DFT results

Crystal; Space group; System; Theory; Remark; Result; experiment
ordered Cd₀.₂₅Zn₀.₇₅Te; P3m1; +2.4% biaxial strain in the (0001) plane, other dimensions held; DFT-r2SCAN; -; hole mass (harmonic mean over directions) 0.292 m_e; -
Nb1 O8 Ti1 W2; Pmmm; +2% uniaxial strain along [010]; DFT-r2SCAN; -; "density of states within about 0.4 eV of the Fermi level 0.456 states/eV per atom; energy relative to the unstrained cell 6.451 meV/atom; uniaxial stress, positive in tension 9.694 GPa"; -
Ag2 Sn2 Sr1 Zr1; R3m; -; DFT-PBEsol; -; volume 24.9 Å³ per atom; -
γ-germanium monotelluride; Pnma; +2% biaxial strain in the (001) plane; r2SCAN+rVV10; -; "longest distance from Te to its first shell of neighbours 3.328 Å; strain normal to the (001) plane -0.593 %"; -
GeSiO4; P-6m2; at 8 GPa; DFT-r2SCAN; -; volume 17.8 Å³ per atom; -
CsCl-type RhFe; -; -; AM05; -; volume 13.0 Å³ per atom; volume 13.41 Å³/atom (diffraction)
ordered Ta₁.₅Nb₁.₅CAs₂; P-3m1; -; DFT-r2SCAN; -; density of states within about 0.4 eV of the Fermi level 0.661 states/eV per atom; -
Ag₃SI (silver sulfoiodide); R32; -; DFT-PBE; -; "lattice constant a 7.130 Å; lattice constant c 8.444 Å; density 6.467 g/cm³; mean distance to the nearest neighbour 2.645 Å; shortest distance from Ag to another atom 2.564 Å"; Ag3SI (β, Pm-3m): density 6.86 g/cm³ (single crystal, measured density)
Al1 Au1 Cl4; C2/m; -; PBE+D3(BJ); -; energy of formation -1.00 eV per atom; -
AlOCl (aluminum oxide chloride); Pmmn; -; rev-vdW-DF2; -; volume 14.9 Å³ per atom; volume 16.71 Å³/atom (diffraction)
ordered GaSe₀.₆₂₅S₀.₃₇₅; Cm; -1.2% biaxial strain in the (100) plane; r2SCAN+D3(BJ); -; volume 23.0 Å³ per atom; -
SiO₂ (silicon dioxide); I4₁/amd; -; DFT-PBEsol; without LO-TO splitting; top optical phonon 922 cm⁻¹; SiO2 (P42/mnm): highest zone-centre phonon 966.2 cm⁻¹ (Raman)
ordered In₀.₅Ga₀.₅P₀.₇₅As₀.₂₅; R3m; -1.5% biaxial strain in the (0001) plane; RPBE; -; "energy relative to the unstrained cell 4.634 meV/atom; mean in-plane stress, positive in tension -1.970 GPa"; -
O6 Sn2 Ta1 Ti1; Pmm2; -; DFT-r2SCAN; -; density of states within about 0.2 eV of the Fermi level 0.271 states/eV per atom; -
Ba3 Hf1 O9 Ti2; P4/mmm; at 15 GPa; DFT-r2SCAN; -; mean electron mass 0.66 electron masses; -
Bi1 Hg1 Mg1; F-43m; -; DFT-PBE; "doubtful; without LO-TO splitting"; top optical phonon 173 cm⁻¹; -
ordered InTe₀.₂₅Se₀.₅S₀.₂₅; P3m1; P3m1 order with 12% unlike pairs; r2SCAN+D3(BJ)-ATM; doubtful: it includes the strain energy of another functional's geometry; energy of formation -0.61 eV per atom; -
Br5 Co1 Cs3; I4/mcm; +2% biaxial strain in the (001) plane, other dimensions held; DFT-PBE; -; net moment 0.33 μB per atom; -
B2 AuMg; Pm-3m; -; DFT-PBE; -; density of states within about 0.2 eV of the Fermi level 0.280 states/eV per atom; -
S2 Sb2 Sn1 Te2; -; free-standing 2D crystal; DFT-PBEsol; -; calculated smallest direct gap 0.492 eV; -
Ta1 Ti1 W2; P2/m; -; DFT-PBEsol; -; "density of states within about 0.2 eV of the Fermi level 1.151 states/eV per atom; mean Fermi velocity 3.876 10⁵ m/s"; -
MgZnSe2; P63mc; -; DFT-PBE; -; "lattice constant a 4.144 Å; lattice constant c 13.59 Å; density 4.070 g/cm³; mean distance to the nearest neighbour 2.512 Å"; -
Hf3 Nb2 S10; I4/mmm; -; DFT-r2SCAN; -; volume 19.3 Å³ per atom; -
Co1 Fe2 Ni1; Cm; at 2.5 GPa; DFT (LDA); -; "density of states within about 0.2 eV of the Fermi level 1.011 states/eV per atom; mean Fermi velocity 2.414 10⁵ m/s; spin polarisation near the Fermi level -51.94 %; largest spin moment on one atom 2.514 μB"; -